Computed values

FeMgO2 (P4/mmm) | PBEsol | energy of formation -1.61 eV per atom
alpha-mercury sulfide | PET-MAD-S 1.6+D3(BJ) (machine-learned potential) | bulk modulus 28 GPa [expt.: bulk modulus 19.4 GPa (powder, high-pressure X-ray diffraction to 20 GPa)]